DFT results

## BeNaAsO4 (I-4)
r2SCANh results
theoretical energy gap: 6.3 eV

## cubic double perovskite TaCrSr2O6
r2SCAN+U results
magnetisation μ0M: 0.00 T

## ordered GaSb0.5As0.5 (I-42d), (110) facet
r²SCAN results
ionisation energy: 4.9 eV

## CoPt3 (Pm-3m)
r²SCAN results
mean atomic volume: 14 Å^3/atom
lab value: volume = 14.06 Å³/atom (diffraction)

## ordered AlSb0.5As0.5 (I-42d)
an optimally tuned hybrid with spin-orbit coupling results
theoretical energy gap: 1.9 eV

## Mg2AsF (Pmmn)
HSE06 results
theoretical energy gap: 0.7 eV

## BeCd3S4 (I-42m)
r²SCAN results
modulus of elasticity in shear: 25 GPa
E: 66 GPa

## Ni12Sc2P7 (P-6), compare: mixture
RPBE against the same mixture results
RPBE energy relative to the mixture of competing phases: -27 meV atom⁻¹

## MnLaSi2 (Cmcm)
PBEsol results
theoretical energy gap: 0.0 eV

## In2V2O7 (Fd-3m)
HSE06 results
mean atomic volume: 11 Å^3/atom

## ordered Cd0.8Zn0.2Se (R3m)
HSE06+D3 results
B (HSE06): 58 GPa
shear modulus (HSE06): 17 GPa
modulus of elasticity (HSE06): 46 GPa
average acoustic velocity: 1.942 km s⁻¹
G_min: 9.4 GPa

## Sn2BaCl6 (P-31m)
HSE06 results
theoretical direct band gap: 3.80 eV

## BiPd9Mn2 (P4/mmm)
r²SCAN results
formation energy per atom: -0.3 eV/atom

## FeB-type LaSi
r²SCAN results
incompressibility: 70 GPa

## Bi5KS8 (C2/m)
HSE06 results
modulus of elasticity (HSE06): 26 GPa
modulus of elasticity in shear: 10 GPa
bulk modulus (K): 29 GPa
G_min: 2.4 GPa
minimum Poisson's ratio over all directions: -0.405

## In2CdGeN4 (I-42m)
r²SCAN results
modulus of elasticity in shear: 63 GPa
E: 166 GPa

## PbBa3Cl8 (I4/mmm)
HSE06 results
theoretical energy gap: 5.5 eV

## Fe13Si2 (P-1)
r²SCAN results
magnetic moment per atom: 2.2 μ_B/atom

## SmCrTeO6 (P-31c)
r2SCAN+U results
theoretical density: 6.17 g/cm3
ΔE vs. competing phases: -15 meV atom⁻¹

## Ni3Cu13 (Amm2)
r²SCAN results
magnetic moment per atom: 0.0 μ_B/atom

## Al2SbP (I-42d)
G0W0 from HSE06 results
smallest direct quasiparticle gap from G0W0 on top of HSE06: 2.17 eV
excess of the smallest direct quasiparticle bandgap over the fundamental one in one-shot GW from HSE06: 0.00 eV

## Ta2O9Te2 (P21/c)
derived from G0W0 from HSE06 results
one-shot GW bandgap correction ΔEg on top of HSE06: 0.90 eV

## PtTe2 (P-3m1)
r2SCAN+rVV10 results
incompressibility: 57 GPa

## K6Na2MnW6O24·12H2O (R-3m)
r2SCAN+U+rVV10 results
mean atomic volume: 12 Å^3/atom
lab value: volume = 11.97 Å³/atom (diffraction)